Simulation summary

compound & space group & system & method & volume [Å³/atom] & measured \\
\hline
orthorhombic AlInCuZr & Pmmm & - & HSE12s & 18.0 & - \\
tetragonal Mn$_{2}$BaAs$_{2}$O & P4/mmm & - & DFT-PBEsol & 17.7 & - \\
ferroelectric TaLiO$_{3}$ & - & pressurized to 5 GPa & optPBE-vdW & 10.4 & TaLiO3 (R3c) at ambient pressure: volume = 10.57 Å³/atom (293 K, diffraction) \\
cubic HgCu$_{2}$Zr & Fm-3m & - & DFT (r2SCAN) & 16.0 & - \\
Ca2Al3InO8 & Pm & - & DFT-PBEsol & 11.2 & - \\
monoclinic In$_{2}$MgO$_{4}$ & P2$_{1}$/m & - & PBEsol+D3(BJ) & 13.1 & - \\
GeSc2Se4 & R3m & - & rVV10 & 25.1 & - \\
orthorhombic GeSi$_{2}$ & Imma & - & DFT-PBEsol & 20.8 & - \\
rhombohedral SrBaTe$_{2}$ & R-3m & - & MACE-MPA-0 (machine-learned potential) & 41.0 & - \\
orthorhombic RbHS & Cmcm & pressurized to 4.5 GPa & MS-PBEl & 21.7 & - \\
rhombohedral PbTiZn$_{2}$O$_{6}$ & R3 & - & DFT (r2SCAN) & 11.2 & - \\
Rb2KAu3Bi2 & R-3m & at 2 GPa & CHGNet 0.3.0 (machine-learned potential) & 31.3 & - \\
trigonal Pb$_{5}$SnTe$_{6}$ & P-31m & - & PET-OMat-S (machine-learned potential) & 35.6 & - \\
orthorhombic Li$_{3}$Cl$_{2}$At & Imm2 & (001) biaxial strain, ε = +2.4% & rev-vdW-DF2 & 24.5 & - \\
tetragonal InPt$_{2}$Ti$_{2}$Sb & I-42d & - & PET-MAD-S 1.6+D3(BJ) (machine-learned potential) & 19.5 & - \\
tetragonal Pd$_{6}$WMg & P4/mmm & - & SG4 & 14.7 & - \\
Y3Ru2In & P4/mmm & - & SOGGA & 21.0 & - \\
tetragonal Ga$_{3}$La$_{2}$Ca & P4/mmm & - & DFT (r2SCAN) & 26.0 & - \\
orthorhombic CoFeMn$_{2}$Y$_{2}$Ge$_{4}$ & C222 & - & DFT-PBEsol & 15.8 & - \\
In2Ga2PAs3 & P3m1 & - & DFT (LDA) & 24.1 & - \\
monoclinic AlInCu$_{2}$S$_{2}$Se$_{2}$ & C2 & - & PET-OMat-S (machine-learned potential) & 21.8 & - \\
rhombohedral HfPbO$_{3}$ & R3m & - & DFT-PBEsol & 14.1 & HfPbO3 (Pbam): volume = 13.97 Å³/atom (diffraction) \\
monoclinic Hg$_{4}$SnSe$_{2}$Te$_{3}$ & Cm & - & DFT-PBEsol & 28.7 & - \\
CaMgAsH & P4/nmm & - & LDA+SOC & 17.0 & - \\